HgZnC4N4Se4 (I-4): theory against experiment

### Lattice constant a
| source | value | notes |
|---|---|---|
| DFT-r2SCAN | 11.3 Å | calculated |
| measured | 11.272 Å | single crystal, 293 K, single-crystal X-ray diffraction |

### Volume
| source | value | notes |
|---|---|---|
| DFT-r2SCAN | 22.25 Å³/atom | calculated |
| measured | 21.32 Å³/atom | 293 K, diffraction |

### Lattice constant c
| source | value | notes |
|---|---|---|
| DFT-r2SCAN | 4.88 Å | calculated |
| measured | 4.698 Å | 293 K, diffraction |